Within PBEsol, Mg₂ZrPb (P4/mmm) is found to have a density of states within about 0.4 eV of the Fermi level of 0.495 states/eV per atom.
Within r2SCAN, the neutral Zn vacancy (V(Zn)) (8-fold site) in La₂Au₃Zn₆ (P31m) (33-atom simulation cell) is found to have a mean outward shift of the defect site's first shell of neighbours of -0.002 Å and a largest shift of a host atom of 0.188 Å.
Sr₄Ga₂SiGeN₂ (Pm) was studied in PBEsol, where its formation energy equals -0.69 eV per atom.
Within r2SCAN+D3(BJ)-ATM, Rh incorporated on the Sn sublattice (Rh(Sn)) in A15 V₃Sn (Rh doping level: 25%) is found to have a density of states within about 0.4 eV of the Fermi level of 1.172 states/eV per atom.
Within r2SCAN+D3(BJ), Te incorporated on the S sublattice (Te(S)) (site 3 of 3) in Ta₂WS₅Se (Cm) (1-in-20 replacement) is found to have a substitution energy of 1.45 eV.
Si substituting for Ga (site 3 of 3) in InGa5As6 (P-4m2) (1 in 20) was studied in HSE06, where its substitution energy equals 1.75 eV.
The neutral Sn vacancy (V(Sn)) (next to 5 S and 1 Se) in Sn₂Pt₂S₅Se₃ (Pm) (24-atom cell, chemical potentials of the pure elements) was studied in rVV10, where its formation energy equals 4.67 eV.
Within PBEsol, the (100) surface of SiGe (Fmmm) (13.7 Å film, hydrogen-capped) is found to have an electron affinity of 3.89 eV.
The neutral O vacancy (V(O)) in BaIrSbO₆ (P312) (27-atom cell, chemical potentials of the pure elements) was studied in PBEsol, where its formation energy equals 2.89 eV.
Within MACE-MPA-0 (machine-learned potential), Ca₃Cu₇MgZn (R3m) is found to have a volume of 17.5 Å³ per atom.
The (010) surface of La3ScO6 (Amm2) (4.7 Å film) was studied in HSE12s+SOC (remark: doubtful: it includes the strain energy of another functional's geometry), where its surface energy equals 2.12 J/m².
The (110) surface of Sr2V2O7 (C2/m) (11.8 Å film) was studied in HSE06, where its ionization potential equals 7.13 eV.
Ge incorporated on the I sublattice (Ge(I)) in CsIO₃ (Pmn2₁) (1-in-6 replacement) was studied in HISS, where its calculated widest gap near the Fermi level equals 3.412 eV, its calculated gap between filled and empty levels equals 2.069 eV, its net spin moment of the cell equals 1 μB and its largest spin moment on one atom equals 0.409 μB. When undoped CsIO3 (R3m) is measured, the band gap is 4.2 eV (powder).
Within r2SCAN+SOC, Ag₂SnSbTe₄ (P2/m) is found to have a density of states within about 0.4 eV of the Fermi level of 0.285 states/eV per atom.
Within r2SCAN, the neutral Ni vacancy (V(Ni)) (next to 4 Co, 2 Fe, 4 Ni and 2 Pd) in FeCo₂PdNi₄ (P4̄m2) (32-atom cell, chemical potentials of the pure elements) is found to have a formation energy of 1.49 eV.
Within HSE06, a (110) film of YZr2Ga (about 8 Å thick (on the ordered crystal's own axes), with Ti for the outermost Zr) is found to have a net magnetic moment of 0.22 μB per atom.
Within HSE06, Co₄PdNi (P3m1) is found to have a density of states within about 0.2 eV of the Fermi level of 0.289 states/eV per atom, a spin polarisation near the Fermi level of -23.65 % and a largest spin moment on one atom of 2.172 μB.
Ir incorporated on the Rh sublattice (Ir(Rh)) (next to 1 P) in Rh₂Ni₂AsP (P4mm) (1-in-8 replacement) was studied in TM, where its substitution energy equals 0.84 eV.
Within r2SCAN+SOC, Ta4WC2N3 (P3m1) is found to have a density of states within about 0.4 eV of the Fermi level of 0.274 states/eV per atom.
Ga incorporated on the Ge sublattice (Ga(Ge)) (site 5 of 5) in Sn₃Ge₅SeTe₇ (P1) (1-in-10 replacement) was studied in r2SCAN, where its lattice constant a equals 4.236 Å, its lattice constant b equals 7.846 Å, its lattice constant c equals 14.18 Å, its mean distance from the doped site to its 6 nearest neighbours equals 3.062 Å and its change in volume per atom equals -1.225 %.
Vanadium incorporated on the Mn sublattice in Cu3Au-type MnNi₃ (1-in-8 replacement) was studied in PBEsol, where its density of states within about 0.4 eV of the Fermi level equals 1.050 states/eV per atom, its spin polarisation near the Fermi level equals 16.02 % and its largest spin moment on one atom equals 3.160 μB.
A (112̄0) slab of IrCo₂Ni (~8 Å thick, outermost Co replaced by Pt) was studied in HSE06 (remark: doubtful: the run may have ended in a false, metastable or unconverged electronic or spin state), where its density of states within about 0.2 eV of the Fermi level equals 0.289 states/eV per atom, its spin polarisation near the Fermi level equals -11.20 % and its largest spin moment on one atom equals 2.343 μB.
Cs₂Rb₂AgAuP₂ (C2) was studied in PBEsol, where its bulk modulus equals 21 GPa.
In3Se4 (R-3m) was studied in HISS, where its density of states within about 0.2 eV of the Fermi level equals 0.135 states/eV per atom.
the ordered CdS₀.₂Te₀.₈ (100) surface (I4̄m2) (9.0-Å-thick slab) was studied in HSE12s, where its calculated smallest direct gap equals 2.049 eV.
As incorporated on the Te sublattice (As(Te)) in ScTlTe₂ (R3̄m) (1-in-14 replacement) was studied in HSE06, where its calculated widest gap near the Fermi level equals 0.461 eV and its calculated gap between filled and empty levels equals 0.000 eV.
Within HISS, W3S2 (I4/mmm) is found to have a calculated band gap of 0.00 eV.
Within PBEsol+DMFT, Pd incorporated on the Cu sublattice (Pd(Cu)) in delafossite CuInO₂ (R3̄m) (1-in-7 replacement) is found to have a largest lasting moment of a d shell in the paramagnet of 0.616 μB and a largest instantaneous moment of a d shell of 0.878 μB.
Within r2SCAN+rVV10, the neutral N vacancy (V(N)) (next to 6 In) in YSc₂In₃N₆ (P4/mmm) (48-atom cell, chemical potentials of the pure elements) (remark: doubtful) is found to have a formation energy of 1.98 eV.
CoAuSn₆ (R3̄) was studied in optB88-vdW, where its density of states within about 0.4 eV of the Fermi level equals 0.540 states/eV per atom.
The (001) surface of UCrO4 (P21/c) (8.0 Å film) was studied in HSE06, where its ionization potential equals 5.55 eV.
Within HSE06, the (110) surface of Fr2TlAlF6 (Fm-3m) (6.4 Å film) is found to have a calculated smallest direct gap of 6.074 eV.